Computed values

| Crystal | Symmetry | Case | Theory | Remark | Result | experiment |
|---|---|---|---|---|---|---|
| SrWO$_4$ | #14 | temperature: 300 | DFT (PBEsol) | - | maximum directional κ$_{lat}$ at T = 300 K from the phonon BTE with PBEsol force constants 1.19 W/m-K; directionally averaged isotopically pure lattice thermal conductivity κ$_{lat}$ at 300 K from the Boltzmann transport equation with the PBEsol functional 1.03 W/m-K; relative contribution of four-phonon processes to the scattering of heat-carrying modes at 300 K, from the Boltzmann transport equation with the PBEsol functional 16.5 %; phonon mean free path at 50% cumulative lattice thermal conductivity at 300 K (BTE, PBEsol) 6.3 nm; lattice thermal conductivity along the a axis at 300 K from the Boltzmann transport equation with the PBEsol functional 0.82 W/m-K; b-axis lattice thermal conductivity κ$_{lat}$ at 300 K (PBEsol, phonon BTE) 1.08 W/m-K | SrWO4 (I41/a): thermal conductivity = 3.133 W/(m K) (in the basal plane, 303.15 K, laser flash diffusivity with DSC specific heat) |
| Ba4Zn4Sn19 | I-43m | temperature: 300 | DFT (PBEsol) | - | maximum directional κ$_{lat}$ at T = 300 K from the phonon BTE with PBEsol force constants 0.44 W/m-K; directionally averaged isotopically pure lattice thermal conductivity κ$_{lat}$ at 300 K from the Boltzmann transport equation with the PBEsol functional 0.44 W/m-K; relative contribution of four-phonon processes to the scattering of heat-carrying modes at 300 K, from the Boltzmann transport equation with the PBEsol functional 19.4 %; phonon mean free path at 50% cumulative lattice thermal conductivity at 300 K (BTE, PBEsol) 12.7 nm; lattice thermal conductivity along the a axis at 300 K from the Boltzmann transport equation with the PBEsol functional 0.44 W/m-K; b-axis lattice thermal conductivity κ$_{lat}$ at 300 K (PBEsol, phonon BTE) 0.44 W/m-K | - |
| Na$_2$CaTi$_3$W$_3$FeCo$_5$As$_9$ | #157 | temperature: 300 | DFT (PBEsol) | - | maximum directional κ$_{lat}$ at T = 300 K from the phonon BTE with PBEsol force constants 8.84 W/m-K; directionally averaged isotopically pure lattice thermal conductivity κ$_{lat}$ at 300 K from the Boltzmann transport equation with the PBEsol functional 6.60 W/m-K; relative contribution of four-phonon processes to the scattering of heat-carrying modes at 300 K, from the Boltzmann transport equation with the PBEsol functional 3.6 %; phonon mean free path at 50% cumulative lattice thermal conductivity at 300 K (BTE, PBEsol) 38.3 nm; lattice thermal conductivity along the a axis at 300 K from the Boltzmann transport equation with the PBEsol functional 8.84 W/m-K; b-axis lattice thermal conductivity κ$_{lat}$ at 300 K (PBEsol, phonon BTE) 8.84 W/m-K | - |
| TlPbTa$_3$O$_7$(TeO$_3$)F$_2$ | #19 | temperature: 300 | DFT (PBEsol) | - | maximum directional κ$_{lat}$ at T = 300 K from the phonon BTE with PBEsol force constants 0.73 W/m-K; directionally averaged isotopically pure lattice thermal conductivity κ$_{lat}$ at 300 K from the Boltzmann transport equation with the PBEsol functional 0.68 W/m-K; relative contribution of four-phonon processes to the scattering of heat-carrying modes at 300 K, from the Boltzmann transport equation with the PBEsol functional 12.8 %; phonon mean free path at 50% cumulative lattice thermal conductivity at 300 K (BTE, PBEsol) 1.0 nm; lattice thermal conductivity along the a axis at 300 K from the Boltzmann transport equation with the PBEsol functional 0.61 W/m-K; b-axis lattice thermal conductivity κ$_{lat}$ at 300 K (PBEsol, phonon BTE) 0.73 W/m-K | - |
| cubic Sc$_2$O$_3$ | - | temperature: 300 | DFT (PBEsol) | - | maximum directional κ$_{lat}$ at T = 300 K from the phonon BTE with PBEsol force constants 13.19 W/m-K; directionally averaged isotopically pure lattice thermal conductivity κ$_{lat}$ at 300 K from the Boltzmann transport equation with the PBEsol functional 13.22 W/m-K; relative contribution of four-phonon processes to the scattering of heat-carrying modes at 300 K, from the Boltzmann transport equation with the PBEsol functional 2.0 %; phonon mean free path at 50% cumulative lattice thermal conductivity at 300 K (BTE, PBEsol) 71.4 nm; lattice thermal conductivity along the a axis at 300 K from the Boltzmann transport equation with the PBEsol functional 13.19 W/m-K; b-axis lattice thermal conductivity κ$_{lat}$ at 300 K (PBEsol, phonon BTE) 13.19 W/m-K | thermal conductivity = 17 W/(m K) (polycrystal, 300 K) |
| BaSnGeSbAs | #77 | temperature: 300 | DFT (PBEsol) | without scattering by electrons | maximum directional κ$_{lat}$ at T = 300 K from the phonon BTE with PBEsol force constants 0.36 W/m-K; directionally averaged isotopically pure lattice thermal conductivity κ$_{lat}$ at 300 K from the Boltzmann transport equation with the PBEsol functional 0.35 W/m-K; lattice thermal conductivity along the a axis at 300 K from the Boltzmann transport equation with the PBEsol functional 0.36 W/m-K; b-axis lattice thermal conductivity κ$_{lat}$ at 300 K (PBEsol, phonon BTE) 0.36 W/m-K; PBEsol phonon thermal conductivity in the c direction at 300 K from the Boltzmann transport equation 0.32 W/m-K | - |
| half-Heusler ZrNiGe | F-43m | temperature: 300 | DFT (PBEsol) | - | maximum directional κ$_{lat}$ at T = 300 K from the phonon BTE with PBEsol force constants 20.93 W/m-K; directionally averaged isotopically pure lattice thermal conductivity κ$_{lat}$ at 300 K from the Boltzmann transport equation with the PBEsol functional 24.27 W/m-K; relative contribution of four-phonon processes to the scattering of heat-carrying modes at 300 K, from the Boltzmann transport equation with the PBEsol functional 5.1 %; phonon mean free path at 50% cumulative lattice thermal conductivity at 300 K (BTE, PBEsol) 46.6 nm; lattice thermal conductivity along the a axis at 300 K from the Boltzmann transport equation with the PBEsol functional 20.93 W/m-K; b-axis lattice thermal conductivity κ$_{lat}$ at 300 K (PBEsol, phonon BTE) 20.93 W/m-K | - |
| Ba4Al6O13 | I-43m | temperature: 300 | DFT (PBEsol) | - | maximum directional κ$_{lat}$ at T = 300 K from the phonon BTE with PBEsol force constants 1.32 W/m-K; directionally averaged isotopically pure lattice thermal conductivity κ$_{lat}$ at 300 K from the Boltzmann transport equation with the PBEsol functional 1.33 W/m-K; relative contribution of four-phonon processes to the scattering of heat-carrying modes at 300 K, from the Boltzmann transport equation with the PBEsol functional 20.3 %; phonon mean free path at 50% cumulative lattice thermal conductivity at 300 K (BTE, PBEsol) 1.5 nm; lattice thermal conductivity along the a axis at 300 K from the Boltzmann transport equation with the PBEsol functional 1.32 W/m-K; b-axis lattice thermal conductivity κ$_{lat}$ at 300 K (PBEsol, phonon BTE) 1.32 W/m-K | - |
| ScAlO3 | C2/m | temperature: 300, grain: 20 | DFT (PBEsol) | - | maximum directional κ$_{lat}$ at T = 300 K from the phonon BTE with PBEsol force constants 31.41 W/m-K; directionally averaged isotopically pure lattice thermal conductivity κ$_{lat}$ at 300 K from the Boltzmann transport equation with the PBEsol functional 22.06 W/m-K; relative contribution of four-phonon processes to the scattering of heat-carrying modes at 300 K, from the Boltzmann transport equation with the PBEsol functional 4.0 %; phonon mean free path at 50% cumulative lattice thermal conductivity at 300 K (BTE, PBEsol) 52.8 nm; lattice thermal conductivity along the a axis at 300 K from the Boltzmann transport equation with the PBEsol functional 14.81 W/m-K; b-axis lattice thermal conductivity κ$_{lat}$ at 300 K (PBEsol, phonon BTE) 31.41 W/m-K | - |